Simulation summary

Task: estimate the r²SCAN result for cubic K₂UZrO₆ (Fm-3m).
Answer: E_above_hull 0.0 meV/atom, E_coh 6.11 eV per atom, density ρ 5.68 g/cm³ and formation enthalpy with spin-orbit coupling -3.151 eV per atom

Task: estimate the r2SCAN+U+rVV10 result for elpasolite Cs₂NaMoCl₆.
Answer: magnetic moment 0.00 μB per atom

Q: What does r²SCAN give for tetragonal La₂Ir₄CuSn₃ (P-4m2)?
A: The g(EF) is 0.51 per eV per atom.

Task: estimate the r2SCAN+rVV10 result for triclinic C₁₅H₁₃N₃OS₂ (P-1).
Answer: average volume of carbon atoms by Bader partitioning 9.9 Å3, average volume of hydrogen atoms by Bader partitioning 6.2 Å3, average volume of oxygen atoms by Bader partitioning 18.6 Å3, average volume of nitrogen atoms by Bader partitioning 15.2 Å3 and average volume of sulfur atoms by Bader partitioning 26.6 Å3

Q: What does r2SCAN+rVV10 give for Sr8Rh2N (C2/m)?
A: The average volume of strontium atoms by Bader partitioning is 33.9 Å3, the average volume of rhodium atoms by Bader partitioning is 51.0 Å3 and the average volume of nitrogen atoms by Bader partitioning is 23.5 Å3.

Q: What does r²SCAN give for cubic LiCu₂Si (Fm-3m) (remark: metallic, and in good metals electrons carry most of the heat)?
A: The electronic thermal conductivity LσT at 300 K (Wiedemann–Franz) is 140 W/(m·K), the Pugh's ratio B/G is 1.85, the vl is 5.88 km/s, the shear-wave speed cs is 3.30 km/s, the average sound speed v_avg is 3.67 km/s, the Debye temperature θD is 483 K and the minimum lattice thermal conductivity κ_min is 1.4 W/(m·K).

Experimentally, C12H22N2O2S2 (P-1) has a volume of 8.96 Å³/atom (173 K, diffraction).
Task: estimate the r2SCAN+rVV10 result for triclinic C₁₂H₂₂N₂O₂S₂ (P-1).
Answer: average volume per atom 8.4 A^3/atom

Q: What does r2SCAN+rVV10 give for monoclinic Na₂Sc₂ThTe₆ (C2/m)?
A: The formation energy per atom is -1.39 eV per atom.

In the lab, TiO2 (phase not stated) shows a refractive index of 2.9 (at 488 nm, 298 K). In the lab, TiO2 (rutile, P42/mnm) shows an electronic permittivity of 7.37 (weighted mean over directions) and a size of the birefringence of 0.2871 (single crystal, at 589 nm, positive uniaxial).
Q: What does r2SCAN shifted to the HSE06 gap give for tetragonal TiO₂ (I4/mmm)?
A: The refractive index extrapolated to infinite wavelength is 2.25, the optical permittivity ε_opt is 5.07, the index of refraction at 589 nm is 2.34, the Δn (long-wavelength limit) is 0.087, the birefringence (λ = 589 nm) is 0.095 and the Abbe coefficient is 19.

Task: estimate the r2SCAN+rVV10 result for hexagonal Y₆PdBi₂ (P-62m).
Answer: EFG tensor eigenvalue Vzz for Pd 13.4 ×10²¹ V/m², asymmetry parameter η of the Pd EFG tensor 0.00, absolute value of the nuclear quadrupole coupling constant of palladium 213 MHz, highest Pd NQR frequency 64.0 MHz, EFG tensor eigenvalue Vzz for Bi -7.72 ×10²¹ V/m² and asymmetry parameter η of the Bi EFG tensor 0.00

Q: What does r²SCAN give for Y2AgNpO8 (C2/m) (remark: Its Ag is formally divalent, but has no moment here. Opposed spins weren't tried, and may lie lower and have a far wider gap, so this state and its values may be false)?
A: The formation energy per atom is -2.61 eV per atom.

Q: What does r2SCAN+U give for monoclinic MnFe(PO₄)₂ (P2₁/m)?
A: The electron density-of-states effective mass is 3.3 m₀, the effective DOS Nc (T = 300 K) is 1.5e+20 cm⁻³, the E(next same-spin CB) − E(lowest CB) is 0.35 eV, the effective mass (holes) is 1.7 m₀, the hole density-of-states effective mass is 3.4 m₀ and the 300 K effective density of valence-band states NV is 1.6e+20 cm⁻³.

Q: What does r²SCAN give for cubic Fr₂NaRuF₆ (Fm-3m)?
A: The saturation magnetisation μ_0M_s is 0.066 T.

Q: What does r²SCAN give for tetragonal Y₃Cu (P4/mmm)?
A: The mean net atomic charge of Y from Bader analysis is 0.61 e and the mean net atomic charge of Cu from Bader analysis is -1.84 e.

Task: estimate the r²SCAN result for monoclinic Pd₈Al₂Sb (C2/m).
Answer: ħω_p 5.01 eV, root-mean-square Fermi velocity 6.28 ×10⁵ m/s, figure of merit ρ0λ 13.1 ×10⁻¹⁶ Ω m², ħω_p,min 4.49 eV, maximum plasma energy ħω_p 5.46 eV and resistivity scaling figure of merit ρλ for the best axis 12.1 ×10⁻¹⁶ Ω m²

Task: estimate the r2SCAN shifted to the HSE06 gap result for rhombohedral La₂Th₅O₁₃ (R3m).
Answer: direct-transition absorption onset at α = 1 × 10⁴ cm⁻¹ 4.67 eV, theoretical E_onset − Eg 1.02 eV, direct-transition absorption onset at α = 10 × 10⁴ cm⁻¹ 6.44 eV, direct contribution to the absorption coefficient at 589 nm 0.00 per μm and limiting efficiency of a 0.5-micrometre-thick solar cell based on the direct absorption spectrum 0.0 %

Task: estimate the r²SCAN result for hexagonal ErAgSi (P-62m).
Answer: per-atom electron population of the occupied Er(5d) states 2.2, occupied Er 5d band centre relative to EF -2.74 eV, per-atom electron population of the occupied Ag(4d) states 9.7, occupied Ag 4d band centre relative to EF -5.47 eV, per-atom electron population of the occupied Si(3p) states 3.3 and occupied Si 3p band centre relative to EF -2.67 eV

Q: What does r2SCAN shifted to the HSE06 gap with spin–orbit coupling give for triclinic Bi₂B₈O₁₅ (P-1)?
A: The index of refraction at 589 nm for light polarized 39° from the c-axis is 1.71, the n (λ = 589 nm, E at 48° to a) is 1.75 and the principal refractive index at 589 nm (13° from b) is 1.82.

Task: estimate the r²SCAN result for monoclinic Y₆Ge₂As₃Se (C2/m).
Answer: Y-4d N(EF) per eV per Y atom 0.25, Ge-4s N(EF) per eV per Ge atom 0.003, Ge-4p N(EF) per eV per Ge atom 0.73, As-4s N(EF) per eV per As atom 0.002, As-4p N(EF) per eV per As atom 0.15 and Se-4p N(EF) per eV per Se atom 0.054

Q: What does r²SCAN give for hexagonal Nb₄InC₂S (P-6m2)?
A: The per-atom electron population of the occupied Nb(4d) states is 4.1, the occupied Nb 4d band centre relative to EF is -3.63 eV, the per-atom electron population of the occupied In(5s) states is 1.1, the occupied In 5s band centre relative to EF is -5.95 eV, the per-atom electron population of the occupied In(5p) states is 2.1 and the occupied In 5p band centre relative to EF is -3.17 eV.

Q: What does r2SCAN+rVV10 give for hexagonal RuSn₆Bi₂ (P-62m)?
A: The per-atom electron population of the occupied Bi(6s) states is 1.8, the occupied Bi 6s band centre relative to EF is -10.84 eV, the per-atom electron population of the occupied Bi(6p) states is 3.0 and the occupied Bi 6p band centre relative to EF is -3.06 eV.

Q: What does r²SCAN give for ZrNi2Pt (I-4m2)?
A: The unscreened Drude plasma frequency ħω_p is 3.96 eV, the minimum unscreened ħω_p over polarizations is 3.88 eV, the lowest-energy plasmon is 14.34 eV, the solar absorptance αs (opaque) is 45 %, the light transmittance τv of a 10 nm layer is 16 % and the spectral width of the indefinite-permittivity range is 0.00 eV.

Q: What does r²SCAN give for rhombohedral K₂BaCr₂O₈ (R-3m)?
A: The bulk modulus is 43 GPa.

Q: What does r²SCAN give for monoclinic Li₃Pr₂(BO₃)₃ (P2₁/c)?
A: The electron density-of-states effective mass is 6.5 m₀, the effective DOS Nc (T = 300 K) is 4.2e+20 cm⁻³, the ΔE to next CB is 0.00 eV, the effective mass (holes) is 2.3 m₀, the hole density-of-states effective mass is 5.3 m₀ and the 300 K effective density of valence-band states NV is 3.1e+20 cm⁻³.